Calculations on the neutral Cu vacancy (next to 1 Al and 11 Cu) in monoclinic Cu3Al (P21/m, monoclinic) (32-atom supercell, Cu-rich conditions) with SevenNet-l3i5 (machine-learned potential) yield a defect formation energy of 1.07 eV.
Calculations on the (11-20) face of rhombohedral ordered In0.5Ga0.5Te (R-3m, rhombohedral) (4.2 Å thick) with r2SCAN yield an ionization potential of 5.36 eV.
Calculations on a neutral Sn interstitial in Ag9Ga2Sn (P-3) (36-atom cell, from the pure elements) with PBEsol (remark: doubtful: the cell, or its vacuum, may be too small for this result) yield a defect formation energy of 1.68 eV.
Calculations on the (11-20) face of trigonal ordered Mg0.25Cd0.25Zn0.5O (P3m1, trigonal) (6.7 Å thick) with PBEsol+D3(BJ) (remark: doubtful: it includes the strain energy of another functional's geometry) yield a surface energy of 1.36 J/m².
With PBEsol, we obtain for the (10-10) face of wurtzite MgSe (P63mc, hexagonal) (3.7 Å thick) an ionization potential of 6.21 eV.
With PBEsol, we obtain for vacancy-ordered double perovskite Rb2PdCl6 (Fm-3m) (remark: doubtful) a static permittivity of 6.8.
Calculations on the (001) face of monoclinic Ni3Al4 (C2/m, monoclinic) (13.6 Å thick) with PBEsol yield a density of states within about 0.2 eV of the Fermi level of 0.530 states/eV per atom.
Experiment gives BiAsO4 (phase not stated) a formation enthalpy of -1.3736 eV/atom (298.15 K). Calculations on tetragonal BiAsO4 (I41/a, tetragonal) with PBEsol yield an energy of formation of -1.33 eV per atom.
With PBE, we obtain for the (10-10) face of hexagonal Ta2WN3 (P-62m, hexagonal) (17.9 Å thick) a calculated band gap of 0.00 eV.
Calculations on the neutral Li vacancy (14-fold site) in orthorhombic Li2Ga (Cmcm, orthorhombic) (cell size N_atoms = 36) with r2SCAN yield a density of states within about 0.4 eV of the Fermi level of 0.243 states/eV per atom.
Calculations on AgAl (R-3m) with PET-MAD-S 1.6 (machine-learned potential) yield a volume of 16.5 Å³ per atom.
With LAK, we obtain for the (110) face of tetragonal ordered Sr0.5Ca0.5Te (P4/mmm, tetragonal) (12.9 Å thick) an electron affinity of 2.48 eV.
Calculations on the (100) face of tetragonal AgCu2Cl3 (I-4m2, tetragonal) (7.5 Å thick) with PBEsol yield a mean distance to the nearest neighbour of 2.277 Å, a distance between the film's outermost nuclei of 6.483 Å and a shortest distance between two atoms of 2.179 Å.
Calculations on orthorhombic ordered Sc0.5Ga0.5N (Pmmn, orthorhombic) with PBE yield a lattice constant a of 3.114 Å, a lattice constant b of 4.490 Å, a lattice constant c of 6.116 Å, a density of 5.542 g/cm³, a mean distance to the nearest neighbour of 2.154 Å and a shortest distance between two atoms of 2.115 Å.
Calculations on orthorhombic Ta2WMo2 (Fmmm, orthorhombic) with EAM (force field) yield a shear modulus (Hill average) of 103.1 GPa, a Young's modulus (Hill average) of 271.1 GPa, a Poisson's ratio (Hill average) of 0.315, a longitudinal speed of sound in a polycrystal of 5.061 km/s, a transverse speed of sound in a polycrystal of 2.632 km/s and an elastic Debye temperature of 344.8 K.
Calculations on Sc2GaN3 (Immm) with PBE yield a calculated smallest direct gap of 1.710 eV.
Experimentally, CrSb2 (I4/mcm) has a saturation moment per atom of 0.4 μB (saturation moment). With PBEsol, we obtain for orthorhombic CrSb2 (Pnnm, orthorhombic) (remark: not the ground state; doubtful: it relaxed to a cell whose proportions differ from the given one's by over 8%) a net moment of 0.67 μB per atom.
With PBE+D3(BJ), we obtain for the neutral Pt vacancy in 1T-PtSe2 (P-3m1, trigonal) (27-atom supercell, Se-rich conditions) (remark: doubtful: the cell, or its vacuum, may be too small for this result) a defect formation energy of 1.07 eV.
With PBEsol, we obtain for the (110) face of tetragonal ordered Sc0.5Ga0.25Al0.25N (P4/mmm, tetragonal) (8.7 Å thick) an electron affinity of 3.31 eV.
With PBE, we obtain for the (010) face of monoclinic Ge3Si6C (Cm, monoclinic) (5.6 Å thick) a calculated band gap of 0.00 eV.
With PBEsol, we obtain for the (100) face of orthorhombic ordered Mg0.2Cd0.2Hg0.6S (Imm2, orthorhombic) (8.3 Å thick) a surface energy of 0.34 J/m².
Calculations on the (010) face of monoclinic ordered Ge0.5Si0.5O2 (P21/c, monoclinic) (6.6 Å thick) with revPBE+D3 (remark: doubtful: it includes the strain energy of another functional's geometry) yield a surface energy of 1.31 J/m².
Calculations on tetragonal LaYSc2O6 (I-42m, tetragonal) with PBEsol (remark: doubtful) yield a hole mass (harmonic mean over directions) of 0.996 m_e.
With PBEsol, we obtain for rhombohedral ordered In0.4Ga0.6P (R3m, rhombohedral) a mean electron mass of 0.11 electron masses.